DFT results

DFT (PBEsol) predicts that AlInSb2 (space group Cm, No. 8) (+2% uniaxial strain along [001]) has an average volume per atom of 32.1 Å³ per atom.
r²SCAN+rVV10 predicts that HfZrTa3NbC6 (space group Cm) (+0.75% uniaxial strain along [001]) has a near-Fermi-level density of states (DOS, window half-width ≈ 0.4 eV) of 0.287 states/eV per atom.
DFT (PBE) gives Ti3ZrS8 (space group C222, No. 21) (-1% biaxial strain in the (001) plane) a near-Fermi-level density of states (DOS, window half-width ≈ 0.4 eV) of 0.218 states/eV per atom, a ΔE vs. the undeformed cell of 1.155 meV/atom and an average in-plane stress (σxx + σyy)/2 (tensile > 0) of -0.727 GPa.
DFT (LDA) gives CsAu (space group Pm-3m) (-2.25% uniaxial strain along [111]) a conduction-band effective mass of 0.18 m_0.
optB88-vdW gives In2MgLi (space group F-43m, No. 216) an average volume per atom of 23.5 Å³ per atom.
DFT (PBEsol) gives hcp Lu an average volume per atom of 27.6 Å³ per atom. Measurements on it find a volume of 29.50 Å³/atom (diffraction).
SCAN predicts that W (space group Im-3m, No. 229) (remark: doubtful) has a near-Fermi-level density of states (DOS, window half-width ≈ 0.2 eV) of 0.405 states/eV per atom.
PBE+SOC predicts that CdMgTe2 (space group P3m1, No. 156) (-1.5% biaxial strain in the (0001) plane) has a harmonic mean of the directional hole effective masses of 0.249 m_0.
SevenNet-0 (machine-learned potential) gives TiMoHfN3 (space group Imm2, No. 44) a min. optical phonon freq. at Γ (imag. as negative) of -99.75 cm^-1.
r²SCAN+SOC predicts that CdKSb (space group P4/nmm, No. 129) (+1.5% uniaxial strain along [110], other dimensions held) has a ΔE vs. the undeformed cell of 1.031 meV/atom and an axial stress under uniaxial loading (tensile positive) of 0.667 GPa.
PET-OMat-S (machine-learned potential) predicts that HgLiB2C2 (space group P-3m1, No. 164) has an elastic constant C11 of 476.6 GPa, an elastic constant C12 of 153.8 GPa, an elastic constant C13 of -19.04 GPa, an elastic constant C33 of 132.6 GPa and an elastic constant C44 of -3.10 GPa.
GW (G₀W₀@PBE) gives Si7Ge (space group P-43m, No. 215) a theoretical band-gap energy of 0.91 eV.
HSE06@PBE gives SnGeO4 (space group R-3m) a theoretical smallest direct gap of 3.967 eV.
DFT (PBEsol) predicts that ScNbO4 (space group P-4m2) has a theoretical band-gap energy of 1.85 eV. When ScNbO4 (monoclinic wolframite-type, P2/c) is measured, the band gap is 4.8 eV (powder, UV-vis diffuse reflectance).
SevenNet-l3i5 (machine-learned potential) gives BiKO2 (space group R-3m, No. 166) a B0 of 61 GPa.
DFT (PBEsol) gives ZnMgO2 (space group P3m1, No. 156) (at 6 GPa) an average volume per atom of 11.4 Å³ per atom.
optB88-vdW gives Sc2Ge2S5 (space group P-3m1, No. 164) a harmonic mean of the directional hole effective masses of 0.494 m_0.
GFN1-xTB (tight binding) gives rutile (TiO2) (+2% uniaxial strain along [100]) a ΔE vs. the undeformed cell of 1.591 meV/atom and an axial stress under uniaxial loading (tensile positive) of 2.784 GPa.
SevenNet-l3i5 (machine-learned potential) predicts that Zr2NTe (space group Pmm2, No. 25) (remark: without LO-TO splitting) has a highest Γ-point phonon frequency of 335 cm^-1.
PET-OMat-S (machine-learned potential) predicts that CoRuGeSi (space group Pm) has a B0 of 177 GPa.
MACE-MPA-0 (machine-learned potential) predicts that NiCo4Si10 (space group Immm, No. 71) (+1.6% biaxial strain in the (001) plane) has a ΔE vs. the undeformed cell of 6.586 meV/atom and an average in-plane stress (σxx + σyy)/2 (tensile > 0) of 4.835 GPa.
PET-MAD-S 1.6 (machine-learned potential) gives Zn2CdS2Se (space group Imm2, No. 44) an E_f of -0.90 eV/atom.
DFT (PBE) gives CuSn4 (space group I4/mmm) an E_f of 0.09 eV/atom.
rev-vdW-DF2 predicts that Mo3WTe8 (space group Imm2, No. 44) (-3.6% biaxial strain in the (001) plane) has an a of 3.408 Å, a b of 27.12 Å, a lattice constant c of 6.207 Å, a ρ_calc of 8.640 g/cm³, a mean nearest-neighbor separation of 2.709 Å and a shortest bond length from W to its first coordination sphere of 2.714 Å.
MS2 predicts that PtHf4Si3 (space group Pm, No. 6) has a near-Fermi-level density of states (DOS, window half-width ≈ 0.2 eV) of 0.560 states/eV per atom.
HSE06@PBE predicts that GeZrO4 (space group R-3m, No. 166) has a theoretical band-gap energy of 2.95 eV.
DFT (PBE) predicts that Al2Ga3InN6 (space group P-4m2, No. 115) has an E_f of -0.62 eV/atom.
DFT (PBE) gives BAlAsSb (space group R3m, No. 160) a theoretical band-gap energy of 0.00 eV.
PET-MAD-S 1.6 (machine-learned potential) gives Ge (space group Ia-3, No. 206) an average volume per atom of 21.2 Å³ per atom. Experiment gives Ge (Fd-3m) a volume of 22.64 Å³/atom (298 K, diffraction).
DFT (PBEsol) gives diamond cubic Sn (remark: doubtful) a ρ_calc of 5.683 g/cm³. Experiment gives Sn (Fd-3m) a density of 5.75 g/cm³ (gray tin).
MACE-MPA-0+D3(BJ) (machine-learned potential) predicts that 1T-SnSe2 (+1% uniaxial strain along [1-100]) has an average volume per atom of 25.9 Å³ per atom. As measured, unstrained SnSe2 (P-3m1) has a volume of 25.74 Å³/atom (diffraction).
DFT (PBE) predicts that TiHfSrBaO6 (space group Pmmm, No. 47) (-1% biaxial strain in the (100) plane) has a theoretical band-gap energy of 2.43 eV.